Cd1 Hg1 Mg2 Se4 (Cm) by r²SCAN -> harmonic mean of the directional hole effective masses 0.301 mₑ, enthalpy of mixing ΔH_mix from the R3m end members Cd3HgSe4 and Mg3HgSe4 1.456 meV per atom
Ti1 W2(0 0 1) surface (I4/mmm), 9.5 Å film by r2SCAN+SOC -> N(E) within ~0.2 eV of E_F 1.399 states/eV per atom
Y6FeIn2 (P-62m) by GGA-PBEsol -> N(E) within ~0.4 eV of E_F 1.260 states/eV per atom, largest local magnetic moment (spin contribution) 0.246 μ_B, spin polarization near E_F -2.60 %
Al1 Ir1 Li1 Ta1 (F-43m), neutral Ta on the Li site (TaLi), 32-atom cell by DD-r2SCANH (remark: doubtful: the k-mesh, or the interpolation on it, may be too coarse) -> calculated highest occupied to lowest unoccupied eigenvalue gap 0.127 eV
Ag3 Te2(0 0 1) surface (P-42_1m), 15.4 Å film by HSE -> calculated energy band gap 0.00 eV
Mo2 Pd1 V3 (P4/mmm) by WC -> N(E) within ~0.4 eV of E_F 1.037 states/eV per atom
silver mercuric iodide (Ag2HgI4) (I-42m), (1 0 1) surface plane, 5.7 Å film by HSE -> calculated minimum direct band gap 3.010 eV; vs experiment: Ag2HgI4 (I-4): band gap 2.45 eV (nanostructure, diffuse reflectance)
CaRuB (P4/nmm), (100) surface, 9.9 Å film by r2SCAN+SOC -> γ_surf 1.39 J/m^2